1. In3AsSb2 in P3m1: PET-MAD-S 1.6 (machine-learned potential) volume 32.7 Å³ per atom
2. Bi2InGaO6 in P-6m2, at 1.5 GPa: WC volume 14.5 Å³ per atom
3. LiAg2 in P-62m, -2.4% uniaxial strain along [1-100]: DFT-PBE volume 16.5 Å³ per atom
4. PtCo2NiSi8 in P4/mmm, at 4 GPa: DFT-PBEsol volume 13.1 Å³ per atom
5. Nb3Ti2Si3 in P63/mcm: DFT-PBEsol volume 15.3 Å³ per atom
6. rhombohedral tetracesium lead hexabromide: PET-OMAD-S (machine-learned potential) volume 41.5 Å³ per atom [measured: volume 42.74 Å³/atom (293 K, diffraction)]
7. Ti2Nb2CN3 in Pmmm, -0.5% uniaxial strain along [010]: PET-OMAD-S (machine-learned potential) volume 10.1 Å³ per atom
8. Ag2HgO2 in I4/mmm: MACE-MPA-0 (machine-learned potential) volume 16.5 Å³ per atom [measured: Ag2HgO2 (P43212): volume 16.05 Å³/atom (diffraction)]
9. MgZn2Te3 in P3m1: MACE-MPA-0+D3(BJ) (machine-learned potential) volume 30.2 Å³ per atom
10. MgZnSe2 in P3m1, P3m1 order with 25% unlike pairs: DFT (LDA) volume 23.5 Å³ per atom
11. Ba2NdIn in Fm-3m: DFT-PBE volume 41.4 Å³ per atom
12. RuTiCN in P63mc: AM05 volume 10.0 Å³ per atom
13. HfGeSi2O8 in Pmmm, at 10 GPa: DFT-PBEsol volume 9.3 Å³ per atom
14. violarite (FeNi2S4) in Fd-3m, -1% biaxial strain in the (110) plane: PET-MAD-S 1.6 (machine-learned potential) volume 14.3 Å³ per atom [measured: unstrained FeNi2S4 (Fd-3m): volume 15.14 Å³/atom (diffraction)]
15. SnZnSe2 in I4/mcm: DFT-PBEsol volume 21.3 Å³ per atom
16. Cd2SSe in P-4m2: r²SCAN+D3(BJ) volume 26.7 Å³ per atom
17. CrFe2 in Fmmm, +0.5% biaxial strain in the (001) plane: SevenNet-l3i5 (machine-learned potential) (remark: doubtful: it relaxed to a cell whose proportions differ from the given one's by over 8%) volume 11.2 Å³ per atom
18. LaCuS2 in P21/c, -2% uniaxial strain along [010]: DFT-PBE volume 21.0 Å³ per atom [measured: unstrained LaCuS2 (P21/c): volume 20.70 Å³/atom (diffraction)]
19. MgCdZn2S4 in P3m1, +1.5% uniaxial strain along [11-20]: SevenNet-l3i5 (machine-learned potential) volume 22.5 Å³ per atom
20. InB5P6 in Amm2: GFN1-xTB (tight binding) volume 17.5 Å³ per atom
21. HfV3N4 in P4/mmm: SevenNet-l3i5 (machine-learned potential) volume 9.6 Å³ per atom
22. Li2ZrTeO6 in R3: DFT-PBE volume 11.0 Å³ per atom [measured: volume 10.69 Å³/atom (diffraction)]
23. CoPtFe2 in P2/m: DFT-PBE volume 12.8 Å³ per atom
24. LiW6Se8 in R-3: DFT-PBEsol volume 19.8 Å³ per atom